Simulation summary

Task: estimate the PBE result for VTaO4 (space group Cmc21) (remark: doubtful: it includes the strain energy of another functional's geometry).
Answer: ΔHf -2.38 eV atom⁻¹

Q: What does MACE-MPA-0 (machine-learned potential) give for orthorhombic Na₃AlCSe (space group No. 46) (under biaxial strain of +1% in the (001) plane)?
A: The elastic strain energy is 0.666 meV atom⁻¹ and the average in-plane stress (tensile positive) is 0.496 GPa.

Task: estimate the MACE-MPA-0 (machine-learned potential) result for hexagonal HfAl (space group No. 187).
Answer: volume 19.4 Å^3/atom

Q: What does r2SCAN give for orthorhombic Y₃ScIn₂N₆ (space group No. 47) (under biaxial strain of +1% in the (001) plane)?
A: The cell length a is 3.413 Å, the b is 4.805 Å, the length of lattice vector c is 10.07 Å, the volumetric mass density is 6.289 g/cm³, the average nearest-neighbor distance is 2.378 Å and the min. N–1NN distance is 2.324 Å.

Task: estimate the PBE result for trigonal Al₂NAs (space group No. 156).
Answer: N(E) within ~0.2 eV of EF 0.112 states/eV per atom, G_Hill 43.08 GPa, VRH Young's modulus 112.5 GPa, single-crystal elastic constant C11 142.8 GPa, single-crystal elastic constant C12 74.49 GPa and single-crystal elastic constant C13 58.48 GPa

Task: estimate the PBEsol result for monoclinic AgCuCr₂O₄ (space group No. 12) (+4.5% [100]/[010] shear strain).
Answer: largest atomic spin magnetic moment 2.362 μ_B and elastic strain energy 1.791 meV atom⁻¹

Task: estimate the optB88-vdW result for PtSi (space group P4/nmm).
Answer: polycrystalline transverse sound velocity 2.362 km/s and elastic-constant Debye temperature TD 317.4 K

Task: estimate the PBEsol result for orthorhombic Sn₂PO₄Cl (space group No. 40) (under biaxial strain of -0.8% in the (001) plane).
Answer: cell length a 12.97 Å, b 8.821 Å, length of lattice vector c 4.778 Å, volumetric mass density 4.469 g/cm³, average nearest-neighbor distance 1.885 Å and min. O–1NN distance 1.537 Å
As measured, Sn2PO4Cl (Ama2) has a = 13.52, b = 8.673, c = 4.74 Å (diffraction, on the paper's own axes).

Task: estimate the PBE result for Zr10Al6O (space group P-31m) (-3.6% biaxial strain in the (11-20) plane) (remark: doubtful).
Answer: elastic strain energy 32.49 meV atom⁻¹

Task: estimate the PBE result for trigonal ordered WSe₁.₅Te₀.₅ (space group No. 156).
Answer: calculated smallest direct gap 1.201 eV

Task: estimate the vdW-DF-cx result for rhombohedral ordered Sn₀.₇₅Si₀.₂₅O₂ (space group No. 148).
Answer: volume 10.5 Å^3/atom

Q: What does MACE-MPA-0 (machine-learned potential) give for trigonal NbZrTiO₆ (space group No. 156)?
A: The volume is 10.6 Å^3/atom.

Q: What does LDA give for rhombohedral CoCO₃ (space group No. 167) (remark: not the ground state)?
A: The largest atomic spin magnetic moment is 2.538 μ_B.

Task: estimate the r2SCAN result for orthorhombic NbMoN₂ (space group No. 44).
Answer: N(E) within ~0.2 eV of EF 0.362 states/eV per atom

Q: What does LDA give for monoclinic ordered Ta₀.₅Nb₀.₅N (space group No. 8) (uniaxial strain ε = +2.4% along [001]) (remark: doubtful)?
A: The elastic strain energy is 8.485 meV atom⁻¹.

Q: What does PBE give for Na2LiScCl6 (space group Fm-3m)?
A: The calculated E_gap is 3.75 eV.

Task: estimate the PBE+D3(BJ) result for orthorhombic AgBiPCl (space group No. 31) (uniaxial strain ε = -0.75% along [100]).
Answer: calculated smallest direct gap 0.705 eV

Task: estimate the PBE result for monoclinic Na₂Au₂PbGe (space group No. 8) (under biaxial strain of +1.5% in the (001) plane).
Answer: N(E) within ~0.2 eV of EF 0.282 states/eV per atom, elastic strain energy 1.917 meV atom⁻¹ and average in-plane stress (tensile positive) 0.822 GPa

Task: estimate the PBEsol result for hexagonal Ni₆BSi₂ (space group No. 189).
Answer: cell length a 6.082 Å, length of lattice vector c 2.811 Å, volumetric mass density 7.730 g/cm³ and average nearest-neighbor distance 2.214 Å
When it is measured, a = 6.105, c = 2.875 Å (Fe2P type (C22)).

Task: estimate the PBEsol result for CoNiSi4 (space group R-3m).
Answer: N(E) within ~0.4 eV of EF 0.219 states/eV per atom

Task: estimate the PET-OMat-S (machine-learned potential) result for 4H-SiC (space group P63mc) (-1% biaxial strain in the (0001) plane).
Answer: volume 10.3 Å^3/atom
In the lab, unstrained SiC (R3m) shows a volume of 10.35 Å³/atom (diffraction).

Q: What does PBE+D3(BJ) give for hexagonal NbVS₄ (space group No. 187)?
A: The N(E) within ~0.2 eV of EF is 0.626 states/eV per atom, the spin polarisation in the vicinity of the Fermi level is -19.51 % and the largest atomic spin magnetic moment is 0.812 μ_B.

Q: What does PBE+D3(BJ) give for B2NP (space group Cm)?
A: The ΔHf is -0.40 eV atom⁻¹.

Task: estimate the r2SCAN result for a free-standing 2D crystal of C (biaxial in-plane strain ε = +0.8%) (remark: doubtful).
Answer: workfunction 4.35 eV

Q: What does MACE-MPA-0 (machine-learned potential) give for trigonal LuY₂N₃ (space group No. 164)?
A: The ΔHf is -1.80 eV atom⁻¹.

Q: What does PBEsol give for orthorhombic TaTiO₄ (space group No. 65) (fixed TaNbO₄ cell)?
A: The average nearest-neighbor distance is 2.022 Å and the ⟨dNN⟩ (Ti site, 6-fold coordination) is 2.029 Å.

Q: What does rVV10 give for orthorhombic ordered W₀.₅Mo₀.₅Si₂ (space group No. 67) (under biaxial strain of +2% in the (010) plane)?
A: The N(E) within ~0.4 eV of EF is 0.123 states/eV per atom.

Q: What does PBE+D3(BJ) give for Cu2ClI (space group P4mm) (remark: doubtful)?
A: The static dielectric constant κ is 11.0.

Q: What does SevenNet-l3i5 (machine-learned potential) give for 1:2 ordered perovskite Ba₃MgNb₂O₉?
A: The volume is 14.3 Å^3/atom.
Experiment gives it a volume of 13.64 Å³/atom (diffraction).

Q: What does WC give for tetragonal BaCuSF (space group No. 129)?
A: The CBM effective mass is 0.50 m_0.

Q: What does r2SCAN give for orthorhombic NaZnF₃ (space group No. 62) (under biaxial strain of -3% in the (001) plane)?
A: The elastic strain energy is 10.08 meV atom⁻¹ and the average in-plane stress (tensile positive) is -4.670 GPa.

Task: estimate the r²SCAN+rVV10 result for a free-standing 2D crystal of ordered Hf₀.₅Zr₀.₅S₂ (biaxial in-plane strain ε = +3%).
Answer: E_vac − E_VBM 6.95 eV